When Ni4Fe5 (space group I4/mmm, no. 139) is calculated with DFT (r2SCAN), the rigidity modulus is 72 GPa and the E is 193 GPa.
We ran DFT (r2SCAN) on Ir5CrMg2B2 (space group P4/mbm, no. 127) and found that its rigidity modulus is 118 GPa and its E is 302 GPa.
When ordered CdTe0.25S0.75 (space group P-43m, no. 215) is calculated with DFT (r2SCAN), the rigidity modulus is 16 GPa and the E is 43 GPa.
We ran DFT (r2SCAN) on NdAu2Al2 (space group P4/nmm) and found that its rigidity modulus is 43 GPa and its E is 115 GPa.
We ran DFT (r2SCAN) on In4AuSr (space group Cmcm, no. 63) and found that its rigidity modulus is 24 GPa and its E is 62 GPa.
When Fe5Ni (space group Cmmm) is calculated with DFT (r2SCAN), the rigidity modulus is 78 GPa and the E is 205 GPa.
We ran DFT (r2SCAN) on PrCuAl3 (space group I4mm) and found that its rigidity modulus is 59 GPa and its E is 146 GPa.
We ran DFT (r2SCAN) on ZrB (space group R-3m) and found that its rigidity modulus is 92 GPa and its E is 231 GPa.
We ran DFT (r2SCAN) on Zr5Ti3N8 (space group R-3m) and found that its rigidity modulus is 161 GPa and its E is 403 GPa.
We ran DFT (r2SCAN) on SnCu3 (space group P63/mmc, no. 194) and found that its rigidity modulus is 47 GPa and its E is 126 GPa. Experimentally, SnCu3 (Pmmn) has a shear modulus of 46.7 GPa (ultrasonic pulse-echo). Experimentally, SnCu3 (ε) has a Young's modulus of 133 GPa.
When Tc2LaGe2 (space group C2/m, no. 12) is calculated with DFT (r2SCAN), the rigidity modulus is 71 GPa and the E is 179 GPa.
We ran DFT (r2SCAN) on Mg2Si2AsP3 (space group C2) and found that its rigidity modulus is 36 GPa and its E is 94 GPa.
We ran DFT (r2SCAN) on Mg3Se2S (space group Cmc21, no. 36) and found that its rigidity modulus is 18 GPa and its E is 50 GPa.
When Ga4Ba3O9 (space group P-1, no. 2) is calculated with DFT (r2SCAN), the rigidity modulus is 27 GPa and the E is 72 GPa.
When Ti2GaGe3 (space group Amm2) is calculated with DFT (r2SCAN), the rigidity modulus is 86 GPa and the E is 209 GPa.
We ran DFT (r2SCAN) on Hf2BN (space group Cmcm) and found that its rigidity modulus is 147 GPa and its E is 363 GPa.